Hf2Zr2C3N (R-3m), -0.5% biaxial strain in the (0001) plane; r2SCAN meta-GGA; volume 12 Å³/atom
RbAsF6 (R-3); r²SCAN+rVV10+SOC; volume 14 Å³/atom
Al₃NAsSb (#156); DFT-LDA; volume 20 Å³/atom
Na₆CTe (#187); DFT (PBEsol); volume 25 Å³/atom
yttrium titanium oxysulfide (#139), at 4 GPa; MACE-MPA-0 (machine-learned potential); volume 15 Å³/atom
ordered In₀.₅Ga₀.₅N (#160), -1% uniaxial strain along [0001]; GFN1-xTB (tight binding); volume 15 Å³/atom
ordered In₀.₂₅Ga₀.₇₅N (#156); SevenNet-l3i5 (machine-learned potential); volume 13 Å³/atom
PdAu₅Al₆ (#12); vdW-DF; volume 18 Å³/atom
LaCrO3 (Pnma), spins ferromagnetic; DFT (PBE); volume 12 Å³/atom [experiment: LaCrO3 (Pnma): volume 11.76 Å³/atom (293 K, diffraction)]
KGdIr₂S₆ (#123); MACE-MPA-0 (machine-learned potential); volume 20 Å³/atom
TaMoC₂ (#166), at 6 GPa; PET-MAD-S 1.6 (machine-learned potential); volume 11 Å³/atom
rutile SnO2 (P42/mnm), -1% biaxial strain in the (001) plane; MACE-MPA-0 (machine-learned potential); volume 12 Å³/atom [experiment: unstrained SnO2 (P42/mnm): volume 11.91 Å³/atom (diffraction)]